Shear modulus, by material and method

rock-salt CoO (Fm-3m): calculated: r2SCAN 69 GPa; r2SCAN+U 80 GPa; PET-OMat-S (machine-learned potential) 68.9 GPa | experiment: 70 GPa (cubic, 293 K, polycrystal average from single-crystal data); 72 GPa (polycrystal, 298 K); 69.5 GPa (rock salt, single crystal, 295 K, Hill average from single-crystal constants, ultrasonic pulse)
Ta4AlC3 (P63/mmc): calculated: PBE0 160 GPa; HSE06 163 GPa; PBEsol 159 GPa; PBE 149 GPa; LDA 163 GPa | experiment: 132 GPa (β, 413 MAX phase)
C40 CrSi2 (P6222): calculated: PW91 152.8 GPa; LDA 173 GPa; PBEsol 167.2 GPa; r2SCAN 176 GPa; PBE 157 GPa | experiment: 153.3 GPa (single crystal); 147 GPa
monoclinic CuO: calculated: r2SCAN+U 29 GPa; r2SCAN+U+rVV10 35 GPa | experiment: 47 GPa (polycrystal, measured elastic data extrapolated to full density)